First-principles data

SbAlO3 (R3m) by r2SCAN+D3(BJ) => average high-frequency dielectric constant 4.732, n_avg (long-wavelength limit, mean over directions) 2.175, optical birefringence (extraordinary minus ordinary) -0.122
Fr2LuInI6 (Fm-3m) by DFT-PBEsol => average high-frequency dielectric constant 4.492, n_avg (long-wavelength limit, mean over directions) 2.119, optical birefringence (extraordinary minus ordinary) 0.000
β-germanium nitride by EV93 => average high-frequency dielectric constant 4.789, n_avg (long-wavelength limit, mean over directions) 2.188, optical birefringence (extraordinary minus ordinary) 0.032; vs lab value: Ge3N4 (Fd-3m): refractive index 2.4 (Brillouin scattering combined with laser ultrasonics)
CsNa2SbSe2S2 (Fmm2) by DFT-r2SCAN => average high-frequency dielectric constant 3.896, n_avg (long-wavelength limit, mean over directions) 1.974